Crystal & Space group & Case & Method & Remark & Result & experimental value \\
\hline
Cu2HgGeTe2S2 & C2 & neutral Cu vacancy & r2SCAN+rVV10 & - & change of the net moment by a vacancy 0.00 μB & - \\
Y6GaSi2 & Immm & - & r²SCAN & - & bulk modulus 63 GPa & - \\
wolframite InTaO4 & P2/c & - & r²SCAN & - & shear modulus 76 GPa; Young's modulus 202 GPa & - \\
GaSb & - & - & r2SCAN+rVV10 & - & density 5.59 g/cm³; energy above competing phases -206 meV/atom; cohesive energy 3.12 eV/atom & density = 5.6 g/cm³ (zincblende, 300 K), cohesive energy = 134 kcal/mol \\
PbMg16Cd7Te8Se16 & Pm & - & HSEsol & - & formation energy -1.06 eV per atom & - \\
K3AlTe3 & P21/c & - & r2SCAN+rVV10 & - & formation energy -1.11 eV per atom & - \\
(10-12)-oriented Er3As2Te surface & P-3m1 & - & r²SCAN & on (10−12), O next to Er, H to As and Er & barrier to splitting adsorbed H2O in r2SCAN 0.71 eV; transition-state energy for splitting H2O in r2SCAN -0.23 eV & - \\
LiTi2O4 & P2/m & - & r2SCAN+U & - & formation energy -3.00 eV per atom & - \\
Zr3Cd3O & Fd-3m & - & r2SCAN+rVV10 & - & formation energy -0.92 eV per atom & - \\
Ba23Sr8VO32 & P4/mmm & - & r2SCAN0 & - & volume 19.7 Å³ per atom & - \\
Ca7BeGe16O40 & P1 & - & HSE & - & volume 11.3 Å³ per atom & - \\
HfNbO4 & C2/m & neutral Nb vacancy & r²SCAN & - & change of the net moment by a vacancy 1 μB & - \\
ScIn3N4 & Cm & - & r2SCAN+rVV10 & - & density 6.10 g/cm³; energy above competing phases 88 meV/atom; cohesive energy 4.51 eV/atom & - \\
Bi3ScO6 & R-3 & beryllium at an interstitial site (Be_i) & the study of a defect (r2SCAN, against HSE06's band edges) & - & defect's formation energy in mid-gap, under the growth that favours it 1.58 eV; interstitial's formation energy in mid-gap, from its element -2.24 eV & - \\
Bi3O3S & R-3 & neutral oxygen-site vacancy (V_O), O-rich limit & r²SCAN & - & formation energy 2.42 eV & - \\
CaLaN4 & P4/mmm & - & r2SCAN+rVV10 & - & magnetic moment 0.00 μB per atom & - \\
(10-12)-oriented ThFe3Al2 surface & P6/mmm & - & r²SCAN & - & surface energy 1.77 J/m² & - \\
Ni & - & - & GGA-PBEsol & - & largest atomic moment 0.67 μB; magnetisation 0.71 T; size of the spin polarisation at Fermi level 80 %; lead of parallel spins over the best other order 55 meV per magnetic atom & ordered moment = 0.62 μB (for Ni, neutron scattering), saturation magnetisation = 0.64 T (0 K) \\
SbSe & P-3m1 & - & r2SCAN+rVV10 & - & bulk modulus 34 GPa & - \\
Bi3Se2S2 & C2/m & - & r2SCAN+rVV10, from the elastic constants & - & longitudinal sound speed of a polycrystal 2.64 km/s; shear sound speed of a polycrystal 1.03 km/s; Debye temperature from the elastic constants 108 K & - \\
Hf2NbC3 & P-3m1 & neutral carbon-site vacancy (V_C), C-rich limit & r²SCAN & - & formation energy -0.04 eV & - \\
Sc5Te4 & I4/m & - & GGA-PBEsol & - & formation energy -1.05 eV per atom & - \\
YMg5Pd6 & Cmmm & - & RPBE & - & adsorption energy of H by RPBE -0.288 eV; adsorption energy of CO by RPBE -0.75 eV; adsorption energy of H less that of CO by RPBE 0.46 eV & - \\
Au2CdIn & Pm & - & r²SCAN & - & magnetic moment 0.00 μB per atom & - \\
(11-20)-oriented PdPtBi2 surface & P-3m1 & - & RPBE & - & adsorption energy of S by RPBE -0.21 eV & - \\
LaPtAl & Pnma & - & r²SCAN & - & surface energy of the lowest termination of the easiest face 0.89 J/m²; work function of the lowest termination of the easiest face 2.61 eV & - \\
orthorhombic CuTe & - & nonmagnetic calculation & r2SCAN+rVV10 & - & volume 22.8 Å³ per atom & CuTe (Pmmn): volume = 21.37 Å³/atom (diffraction) \\
InAsSe3 & Cmc21 & interstitial Cl & r2SCAN+rVV10, against HSE06's band edges & - & defect's donor level, below the conduction-band bottom 0.45 eV; defect's acceptor level, above the valence-band top 0.77 eV; defect's deepest level, from the nearer band edge 0.45 eV & - \\
Ba2NbO4 & I4/mmm & - & GGA-PBEsol & - & magnetic moment 0.00 μB per atom & - \\
ordered KBr0.5Cl0.5 & R-3m & - & r²SCAN & - & shear modulus 10 GPa; Young's modulus 24 GPa & - \\
CrFe3B2 & Fmm2 & - & r²SCAN & - & volume 9.2 Å³ per atom & - \\
Ti2SnO6 & P-31m & - & r2SCANh & - & formation energy -2.82 eV per atom & - \\